DFT results

1. MnTe (No. 194), +0.5% biaxial strain in the (11-20) plane: DFT (LDA) volume per atom 21.6 A^3/atom [lab value: unstrained MnTe (Fm-3m): volume = 26.73 Å³/atom (diffraction)]
2. MnS (No. 194), at 15 GPa: MACE-MPA-0 (machine-learned potential) (remark: doubtful: it relaxed to a cell whose proportions differ from the given one's by over 8%) volume per atom 12.1 A^3/atom [lab value: MnS (F-43m) at ambient pressure: volume = 21.95 Å³/atom (diffraction)]
3. MoW5N6 (No. 44), +3% biaxial strain in the (001) plane: DFT (r2SCAN) volume per atom 10.8 A^3/atom
4. PbSi4C5 (No. 160): DFT (PBE) volume per atom 11.9 A^3/atom
5. InN: PBE+D3(BJ) volume per atom 15.8 A^3/atom [lab value: volume = 15.39 Å³/atom (diffraction)]
6. Al4TeSe2S (P3m1), -0.75% biaxial strain in the (0001) plane: PBE+D3(BJ) volume per atom 24.8 A^3/atom
7. Cu2Ag2PF (No. 99): SevenNet-l3i5 (machine-learned potential) volume per atom 15.4 A^3/atom
8. ZnPbSSe (No. 156): DFT (PBE) volume per atom 29.2 A^3/atom
9. Al4NbMo (No. 3), at 7.5 GPa: DFT (PBE) volume per atom 15.4 A^3/atom
10. VNb2N3 (No. 187): PET-MAD-S 1.6 (machine-learned potential) volume per atom 10.1 A^3/atom
11. anti-CdCl2-type Cs2O (R-3m), -0.75% biaxial strain in the (0001) plane: DFT (PBEsol) volume per atom 33.5 A^3/atom [lab value: unstrained Cs2O (R-3m): volume = 33.10 Å³/atom (diffraction)]
12. Mg4GeSiO8 (P3m1), +3% biaxial strain in the (0001) plane: DFT (LDA) volume per atom 11.0 A^3/atom
13. wolframite-type NbScO4, +2% biaxial strain in the (001) plane: PET-OMAD-S (machine-learned potential) volume per atom 11.8 A^3/atom
14. AuLi2 (No. 140): PET-MAD-S 1.6 (machine-learned potential) volume per atom 17.6 A^3/atom
15. Hf2SnSiO8 (I-4m2), +1.5% biaxial strain in the (001) plane: DFT (PBE) volume per atom 12.4 A^3/atom
16. VAl (No. 187), +1.5% biaxial strain in the (0001) plane: MACE-MPA-0 (machine-learned potential) volume per atom 15.0 A^3/atom
17. NaSbVO4 (No. 95): PBE+U volume per atom 13.3 A^3/atom
18. Zn2LiNa3S4 (No. 44), at 10 GPa: DFT (PBEsol) volume per atom 16.1 A^3/atom
19. Zn3P2O8 (No. 15), +2.4% uniaxial strain along [010]: PET-OMat-S (machine-learned potential) volume per atom 13.8 A^3/atom [lab value: unstrained Zn3P2O8 (C2/c): volume = 12.80 Å³/atom (diffraction)]
20. rock salt NbN, at 12 GPa: DFT (PBE) volume per atom 10.4 A^3/atom [lab value: NbN (Fm-3m) at ambient pressure: volume = 10.50 Å³/atom (diffraction)]
21. NiPtCoMn (No. 47): MACE-MPA-0 (machine-learned potential) volume per atom 12.9 A^3/atom
22. MgZn2O3 (Imm2), +0.8% biaxial strain in the (001) plane: DFT (PBEsol) volume per atom 11.8 A^3/atom
23. Cd7S5Se2 (R3m), -1% uniaxial strain along [1-100]: PET-MAD-S 1.6+D3(BJ) (machine-learned potential) volume per atom 25.8 A^3/atom
24. Zn4MgS5 (No. 119): PET-MAD-S 1.6 (machine-learned potential) volume per atom 20.2 A^3/atom
25. NbTaNa2O6 (No. 123): PET-OMat-S (machine-learned potential) volume per atom 12.7 A^3/atom
26. Zr3Si3N8 (No. 146): MACE-MPA-0+D3(BJ) (machine-learned potential) volume per atom 11.6 A^3/atom
27. MoWTe4 (No. 6): PBE+D3(BJ) volume per atom 24.3 A^3/atom
28. Chevrel phase Mo6LuS8: vdW-DF2 volume per atom 19.7 A^3/atom
29. FeMgPbH6 (No. 216): DFT (PBE) volume per atom 9.5 A^3/atom
30. GeSiO4 (No. 9), +1% biaxial strain in the (100) plane: DFT (r2SCAN) volume per atom 14.9 A^3/atom
31. W2Se3Te (No. 156), +0.5% biaxial strain in the (0001) plane: rev-vdW-DF2 volume per atom 21.9 A^3/atom
32. Zn2HgMgS4 (No. 156), P3m1 order with 20% unlike pairs: SevenNet-l3i5 (machine-learned potential) volume per atom 22.6 A^3/atom